1. HoCuAs$_{2}$ (space group P4/nmm): DFT-r2SCAN formation energy -0.93 eV/atom
2. dysprosium metaborate (space group C2): DFT-r2SCAN average volume per atom 11.8 Å³/atom
3. defect chalcopyrite zinc indium telluride: r²SCAN+rVV10 with independent particles and r²SCAN+rVV10's gap electronic contribution to the relative permittivity at the independent-particle level 9.31, difference in optical absorption threshold between polarizations 0.08 eV
4. LiAgCl$_{2}$ (space group P4/mmm): r²SCAN+rVV10 total magnetic moment per atom 0.00 μ_B/atom
5. Rb$_{2}$Pt$_{3}$S$_{4}$ (space group Fmmm): DFT-r2SCAN average volume per atom 25.4 Å³/atom [lab value: volume = 25.59 Å³/atom (diffraction)]
6. bismuth sulfide iodide (space group Pmmn): DFT-HSE06 computed E$_{g}$^dir 1.99 eV [lab value: BiSI (Pnma): smallest direct gap = 1.63 eV (room-temperature photoluminescence peak)]
7. La$_{3}$Sn (space group P6$_{3}$/mmc): r²SCAN+rVV10 total magnetic moment per atom 0.00 μ_B/atom
8. geikielite (magnesium metatitanate) (space group R$\bar{3}$), non-spin-polarized: r²SCAN+rVV10 average volume per atom 10.2 Å³/atom [lab value: MgTiO3 (R-3): volume = 10.26 Å³/atom (diffraction)]
9. CaCl2-type calcium bromide: r²SCAN, of the electrons alone, at long wavelengths n 1.738, optical birefringence 0.023
10. K$_{2}$Ce(BO$_{3}$)$_{2}$ (space group R$\bar{3}$m): DFT-HSE06 computed bandgap energy 3.14 eV
11. ThSi2-type BaGe2 (space group I41/amd): r²SCAN+rVV10 formation energy -0.61 eV/atom
12. HgAl$_{2}$Se$_{4}$ (space group Fd$\bar{3}$m): DFT-r2SCAN electronic dielectric permittivity ε$_{el}$ (r2SCAN meta-GGA) 8.62
13. SrPdAg (space group Imm2): PET-OMAD, Reuss's bound at 300 K (on a structure that the potential relaxed and DFT didn't) Reuss bulk modulus at 300 K from a machine-learning interatomic potential 51 GPa
14. LuMg$_{2}$S$_{3}$ (space group C2/m): DFT-r2SCAN average volume per atom 18.3 Å³/atom
15. LiCdP (space group P6$_{3}$mc): DFT-r2SCAN crystal density 4.41 g/cm³, cohesive energy (E$_{coh}$) 2.52 eV/atom
16. calcite-type gallium borate: a calculation of effective masses (r²SCAN on HSE06's structure, without spin-orbit coupling) average hole effective mass (r2SCAN) 2.38 m0, electron density-of-states effective mass 0.66 m0, m*$_{e}$ along the lightest axis 0.46 m0, effective electron mass m$_{n}$* in the direction of largest mass 1.47 m0, energy separation to the next conduction band at the CBM 2.31 eV, m*$_{DOS}$,h 10.46 m0
17. BaAgAu (space group P$\bar{6}$m2): isotropic Eliashberg theory in PBEsol isotropic Eliashberg T$_{c}$ 0.0 K
18. CaSb$_{3}$O$_{4}$Br$_{3}$ (space group I4mm): r²SCAN with spin-orbit coupling energy gap from the r2SCAN meta-GGA with spin-orbit interaction 1.15 eV
19. Cs3VO4 (space group Imm2): DD-r²SCANH with spin-orbit coupling computed bandgap energy 6.92 eV
20. HfRe$_{2}$ (space group Fd$\bar{3}$m): DFT-r2SCAN formation energy -0.40 eV/atom
21. rubidium tetrafluoroborate (space group I4$_{1}$/amd): DFT-HSE06 computed bandgap energy 10.40 eV
22. LaCuC2 (space group Amm2): r²SCAN+rVV10 total magnetic moment per atom 0.00 μ_B/atom
23. Sr$_{2}$PbO$_{3}$ (space group Imm2): r²SCAN+rVV10 computed E$_{g}$^dir 2.88 eV
24. NaPd$_{3}$H$_{4}$ (space group Cmmm): DFT-r2SCAN total magnetic moment per atom 0.00 μ_B/atom
25. CuAlTeSe (space group Pmm2), temperature: 300, carriers: holes, doping: 19: DFT-r2SCAN μ$_{h}$ (AMSET, 300 K, second-best axis) 66 cm² V⁻¹ s⁻¹, polar optical phonon (POP) fraction of intrinsic hole scattering at 300 K 92 %, hole mobility at p = 10¹⁹ cm⁻³ and 300 K (AMSET) 75 cm² V⁻¹ s⁻¹, AMSET electrical conductivity at 300 K for a hole concentration of 10¹⁹ cm⁻³ 120 S/cm, peak p-type ZT at 300 K with an assumed lattice thermal conductivity 0.41, hole deformation potential 2.1 eV
26. RbTlWO$_{4}$ (space group C2): r²SCAN, of the electrons alone, at long wavelengths n 1.775, optical birefringence 0.082
27. GaPBr (space group P$\bar{3}$m1): HSE06 with spin-orbit coupling difference between the direct and fundamental band gaps (HSE06+SOC) 0.00 eV, HSE06 energy gap without minus with spin-orbit interaction 0.09 eV
28. rubidium lutetium double phosphate (space group P$\bar{3}$): DFT-r2SCAN average volume per atom 15.8 Å³/atom
29. ordered W$_{0.5}$Mo$_{0.5}$S$_{2}$ (space group P$\bar{6}$m2): DFT-HSE06 assured hole density-of-states effective mass (HSE06) 0.59 m0, HSE06 mean in-plane hole mass 0.51 m0
30. Ca$_{4}$P$_{2}$HI (space group R$\bar{3}$m): DFT-r2SCAN formation energy -1.30 eV/atom
31. Li$_{6}$Ca$_{2}$MgO$_{6}$ (space group R$\bar{3}$): DFT-r2SCAN electron density-of-states effective mass 0.55 m0, m*$_{e}$ along the lightest axis 0.56 m0, effective electron mass m$_{n}$* in the direction of largest mass 0.57 m0, energy separation to the next conduction band at the CBM 2.11 eV, m*$_{DOS}$,h 3.81 m0, minimum eigenvalue of the hole effective-mass tensor 1.68 m0
32. TlI-type tin(II) sulfide: r²SCAN with independent particles and vdW-DF3-opt2's gap, where absorption reaches 1 per μm (remark: by direct transitions alone, 0.47 eV above the indirect gap) threshold energy hν for an absorption coefficient of 1 per micron 0.77 eV